Computed values

crystal  symmetry  case  functional  average volume per atom [Å³ per atom]  measured
GaBNP  Pmc2$_1$, no. 26  uniaxial strain ε = -1.2% along [100]  PET-MAD-S 1.6+D3(BJ) (machine-learned potential)  11.6  -
AgCuZnSiSe$_4$  I$\bar{4}$, no. 82  -  SOGGA11  23.1  -
HfGe$_3$O$_8$  P2/m, no. 10  -  GAM  10.6  -
Sb$_2$Ga$_3$BP$_6$  Pmm2, no. 25  -  DFT-PBEsol  20.5  -
Y$_2$GeBr$_2$  C2/m, no. 12  -  DFT (LDA)  26.7  -
MgFeF$_6$  R$\bar{3}$, no. 148  biaxially strained by +1.6% in the (0001) plane  r2SCAN+rVV10  11.8  -
Cd$_2$Zn$_2$S$_3$Se  R3m, no. 160  -  r2SCAN+D4  23.0  -
CoSb2-type IrN$_2$  -  uniaxial strain ε = +0.75% along [100]  DFT-PBEsol  9.1  -
YHfNi$_4$Ga$_2$  P$\bar{6}$m2, no. 187  -  r2SCAN+rVV10  15.0  -
HfMoZrCN$_2$  Cmcm, no. 63  under an applied pressure of 4 GPa  MACE-MPA-0 (machine-learned potential)  11.4  -
CaMg$_2$PAs  P3m1, no. 156  -  hybrid DFT (HSE06)  22.4  -
Rb$_2$SnMg$_2$Te$_4$  C2/m, no. 12  -  MS1  37.2  -
Cu$_2$In  Fd$\bar{3}$m, no. 227  -  MACE-MPA-0 (machine-learned potential)  15.5  -
Cu2ZnSiS2Se2  Fmm2  -3% biaxial strain in the (001) plane  MACE-MPA-0 (machine-learned potential)  19.7  -
NbRh$_2$Al$_3$  P4/mmm, no. 123  -  hybrid DFT (HSE06)  14.2  -
Al$_2$NP  Pmc2$_1$, no. 26  -  DFT (r2SCAN)  14.7  -
Ge$_2$Si  P3m1, no. 156  -  GFN1-xTB (tight binding)  23.5  -
Ga$_2$In$_2$BN$_5$  Imm2, no. 44  -  MACE-MPA-0 (machine-learned potential)  11.7  -
In$_2$B$_3$As$_2$Sb$_3$  R3m, no. 160  -  SevenNet-0 (machine-learned potential)  21.5  -
Cs$_2$GeCl$_5$Br  I4mm, no. 107  uniaxial strain ε = -0.8% along [110]  hybrid DFT (HSE06)  33.0  -
CNH$_6$F  R3m, no. 160  biaxially strained by +1% in the (0001) plane  r2SCAN+D3(BJ)  8.2  -
Cl  Cmce  at 4 GPa  rVV10  21.6  Cl (Cmce) at ambient pressure: volume = 29.12 Å³/atom (160 K, diffraction)
Hf$_2$In$_2$N  R$\bar{3}$m, no. 166  -  MACE-MPA-0 (machine-learned potential)  18.5  -
Ta$_2$W$_3$Ti$_4$  P$\bar{3}$m1, no. 164  -  DFT-PBEsol  16.1  -